{"formula": "AsLa2Pt6", "sg": "#12", "xc": "r2SCAN meta-GGA", "volume [Å³/atom]": 19.2}
{"formula": "Ag2Br2CsF", "sg": "#11", "xc": "r2SCAN+rVV10", "volume [Å³/atom]": 25.1}
{"formula": "CoNiSi4Y2", "sg": "#38", "xc": "r2SCAN meta-GGA", "volume [Å³/atom]": 16.1}
{"formula": "TiNbAlC", "sg": "P-6m2", "xc": "r2SCAN meta-GGA", "volume [Å³/atom]": 14.2}
{"formula": "Ag2Sn4Sr3", "sg": "#12", "xc": "r2SCAN meta-GGA", "volume [Å³/atom]": 29.2}
{"formula": "AgAlZn", "sg": "#44", "xc": "r2SCAN meta-GGA", "volume [Å³/atom]": 15.8}
{"formula": "Al3Au2HfIrZr2", "sg": "#38", "xc": "r2SCAN meta-GGA", "volume [Å³/atom]": 18.0}
{"formula": "Cs2P3Se6", "sg": "#14", "xc": "r2SCAN+rVV10", "volume [Å³/atom]": 31.8, "experiment": "volume 31.51 Å³/atom (100 K, diffraction)"}
{"formula": "BaCdF7Ga", "sg": "#15", "xc": "r2SCAN meta-GGA", "volume [Å³/atom]": 13.9, "experiment": "volume 13.90 Å³/atom (293 K, diffraction)"}
{"formula": "CaPtH2F8", "sg": "C2/m", "xc": "r2SCAN+rVV10", "volume [Å³/atom]": 12.5}
{"formula": "Br4ILiSn2", "sg": "#12", "xc": "r2SCAN+rVV10", "volume [Å³/atom]": 29.2}
{"formula": "Ca3PtCu3", "sg": "C2/m", "xc": "r2SCAN meta-GGA", "volume [Å³/atom]": 21.6}
{"formula": "CN3S4Y8", "sg": "#166", "xc": "r2SCAN meta-GGA", "volume [Å³/atom]": 18.0}
{"formula": "BaAuZn2Al", "sg": "I4mm", "xc": "r2SCAN meta-GGA", "volume [Å³/atom]": 22.6}
{"formula": "Au4BiPd4", "sg": "#139", "xc": "r2SCAN meta-GGA", "volume [Å³/atom]": 17.2}
{"formula": "IrSnTi6", "sg": "#200", "xc": "r2SCAN meta-GGA", "volume [Å³/atom]": 16.6}